Computed values

Task: estimate the r2SCAN+D3(BJ) result for the point defect Se_S^× (site 2 of 4) in monoclinic Hf3TaS4Se4 (Cm, #8) (24 atoms per supercell).
Answer: mean outward shift of the defect site's first shell of neighbours 0.029 Å and largest shift of a host atom 0.041 Å

Task: estimate the DFT (PBEsol) result for a neutral N-on-C antisite (site 1 of 2) in Zr5C4N (Immm) (30-atom cell, from the pure elements).
Answer: formation energy -2.14 eV

Q: What does r2SCAN+D3(BJ) give for the point defect Se_S (site 2 of 3) in trigonal ordered GaTe0.625S0.375 (P3m1, #156) (site fraction 1/9)?
A: The lattice constant a is 3.908 Å, the lattice constant c is 32.83 Å, the mean distance from the doped site to its 3 nearest neighbours is 2.535 Å and the change in volume per atom is 0.545 %.

Experimentally, CuCNS (P63mc) has a band gap of 3.6 eV.
Q: What does HSE06 hybrid DFT give for hexagonal β-CuCNS?
A: The computed widest gap near the Fermi level is 3.229 eV and the computed gap between filled and empty levels is 3.229 eV.

Task: estimate the r2SCAN meta-GGA result for a monoclinic Cu2InSeS2(010) slab (Cc, #9) (11.6 Å thick).
Answer: work function 5.59 eV

Task: estimate the HSE06 hybrid DFT result for Pb substituting for Al in HfTiAl4 (F-43m) (1 in 32) (remark: doubtful: it includes the strain energy of another functional's geometry).
Answer: substitution energy 2.59 eV

Task: estimate the HSE06 hybrid DFT result for the (001) surface of ScGe (Pnma) (5.4 Å film).
Answer: work function 3.61 eV

Task: estimate the rev-vdW-DF2 result for Ga8Te5Se2S (Pm).
Answer: electron effective mass 0.17 m_e

Q: What does r2SCAN meta-GGA give for a hexagonal BaGeAs(11-20) slab (P-6m2, #187) (13.7 Å thick)?
A: The mean distance to the nearest neighbour is 2.768 Å, the distance between the film's outermost nuclei is 12.55 Å and the shortest distance between two atoms is 2.433 Å.

Task: estimate the PET-MAD-S 1.6 (machine-learned potential) result for orthorhombic TaNb3W3 (Cmcm, #63).
Answer: volume 17.1 Å³/atom

Q: What does PET-OMAD-S (machine-learned potential) give for the point defect In_Ir^× in tetragonal BaIrPdIn2 (P4/nmm, #129) (30-atom supercell, elemental reference states)?
A: The formation energy is -0.19 eV.

Task: estimate the BEEF-vdW result for hexagonal Mg4Pd2GaAl (P-6m2, #187).
Answer: density of states within about 0.2 eV of the Fermi level 0.317 states/eV per atom

Q: What does OFR2 give for the point defect In_Bi in trigonal Zr6Bi2As (P31m, #157) (site fraction 1/6)?
A: The density of states within about 0.4 eV of the Fermi level is 0.732 states/eV per atom.

Q: What does DFT-LDA give for an orthorhombic In2SnTeO8(010) slab (Cmmm, #65) (7.0 Å thick) (remark: doubtful: it includes the strain energy of another functional's geometry)?
A: The surface energy is 0.63 J/m2.

Q: What does r2SCAN meta-GGA give for Mo substituting for Ta in Na2LiTaS4 (P-42m) (1 in 4)?
A: The net spin moment of the cell is 1 μB and the largest spin moment on one atom is 0.732 μB.

Q: What does r2SCAN meta-GGA give for a neutral N interstitial in SrCoSi (P4/nmm) (24-atom cell)?
A: The density of states within about 0.4 eV of the Fermi level is 0.511 states/eV per atom.